Task: estimate the PBEsol result for Zr8TaW (P-1) (remark: doubtful: the cell and its end members may not have kept one structure).
Answer: excess enthalpy over a mechanical mixture of I4/m Zr4W and I4/m Zr4Ta -2.408 meV atom⁻¹

Task: estimate the MS-B86bl result for Sr2SnO4 (P21/m).
Answer: average volume per atom 19 Å^3/atom

Q: What does HSE06 give for Ag4In (C2/m, No. 12) (remark: doubtful: it includes the strain energy of another functional's geometry)?
A: The E_f is -0.1 eV per atom.

Q: What does MACE-MPA-0 (machine-learned potential) give for Ni6Ga4AlIn (I4/mmm, No. 139)?
A: The E_f is -0.3 eV per atom.

Task: estimate the PBEsol result for Mg3BAsO3 (P63/mmc, No. 194).
Answer: directionally averaged hole effective mass (harmonic mean) 0.194 mₑ

Task: estimate the TASK result for Sr2PdH4 (I4/mmm, No. 139).
Answer: directionally averaged hole effective mass (harmonic mean) 0.779 mₑ

Q: What does r²SCAN give for Al5P2As2Bi (R3m, No. 160)?
A: The average volume per atom is 23 Å^3/atom.

Q: What does PET-OMat-S (machine-learned potential) give for Ti3IrRh2 (P4/mmm, No. 123)?
A: The polycrystalline shear modulus in the Voigt-Reuss-Hill approximation is 60.28 GPa, the E_Hill is 163.8 GPa, the elastic stiffness c11 is 295.6 GPa, the elastic stiffness c12 is 127.1 GPa, the elastic stiffness c13 is 158.9 GPa and the elastic stiffness c33 is 261.8 GPa.

Q: What does PBEsol give for BaHfAs2O8 (C2/m, No. 12)?
A: The average volume per atom is 16 Å^3/atom.

Task: estimate the PET-OMat-S (machine-learned potential) result for RbBaSb (P63/mmc, No. 194).
Answer: B_0 20 GPa

Task: estimate the evGW@r2SCAN result for AgAlS2 (P63/mmc, No. 194).
Answer: theoretical lowest direct band-gap energy E_dir 3.398 eV
In the lab, AgAlS2 (I-42d) shows a band gap of 3.13 eV (single crystal, room-temperature gap).

Q: What does r²SCAN give for TiAl3 (P-1, No. 2)?
A: The theoretical band gap E_g is 0.0 eV.
Measurements on TiAl3 (phase not stated) find a band gap of 0 eV (metallic, no gap).

Q: What does HSE06 give for Ba2NF (R-3m, No. 166) (biaxially strained by +2.4% in the (0001) plane, cell otherwise fixed)?
A: The theoretical band gap E_g is 1.9 eV.

Q: What does MACE-MPA-0 (machine-learned potential) give for Cu2NbAs2 (P-3m1)?
A: The average volume per atom is 16 Å^3/atom.

Q: What does SevenNet-0 (machine-learned potential) give for Cu2Sb-type MnAlGe (P4/nmm) (-2% uniaxial strain along [001])?
A: The average volume per atom is 15 Å^3/atom.
Experimentally, unstrained MnAlGe (P4/nmm) has a volume of 15.15 Å³/atom (diffraction).

Task: estimate the PBEsol0 result for AcCuTeO6 (P312, No. 149).
Answer: theoretical band gap E_g 3.2 eV

Q: What does r²SCAN give for Li3N (Pm-3m) (+3% uniaxial strain along [001])?
A: The average volume per atom is 15 Å^3/atom.
In the lab, unstrained Li3N (P6/mmm) shows a volume of 11.36 Å³/atom (diffraction).

Q: What does PBEsol give for Zr4PtCu (I422, No. 97)?
A: The wavenumber of the lowest-lying optical phonon at the Brillouin zone centre (negative if imaginary) is 105.1 cm^-1, the ρ_ab (phonon-limited, 300 K) is 72.90 μΩ-cm, the phonon-limited electrical resistivity ρ_c at room temperature is 49.05 μΩ-cm, the electron-phonon coupling parameter is 0.559 and the mean free path of electrons at room temperature is 2.425 nm.

Task: estimate the GLLB-SC result for alpha-PbO2-type SnO2.
Answer: theoretical band gap E_g 3.6 eV
When SnO2 (Pbcn) is measured, the band gap is 3.74 eV (film, optical transmission).

Q: What does PBEsol+D3(BJ) give for In2Ga2TeS5 (Cm, No. 8) (remark: doubtful: it includes the strain energy of another functional's geometry)?
A: The excess enthalpy over a mechanical mixture of Cmc21 InGaS3 and Cmc21 InGaTe3 is 13.42 meV atom⁻¹.

Task: estimate the r2SCAN+SOC result for InGa3N3As (Cm, No. 8).
Answer: E_f -0.1 eV per atom

Task: estimate the r²SCAN result for Cu2SiO4 (I-42d).
Answer: electronic density of states near the Fermi level (within about 0.4 eV) 0.378 states/eV per atom, spin polarisation in the vicinity of the Fermi level -81.46 % and highest spin magnetic moment among all atomic sites 0.698 μ_B

Task: estimate the rVV10 result for Ta2AgBr12 (P-1, No. 2).
Answer: E_f -1.1 eV per atom

Task: estimate the PET-OMAD-S (machine-learned potential) result for B2 RuSi.
Answer: isotropic Poisson ratio (VRH) 0.302, v_L (polycrystal) 6.784 km/s, v_t (polycrystal) 3.610 km/s and Debye temperature from elastic constants 520.1 K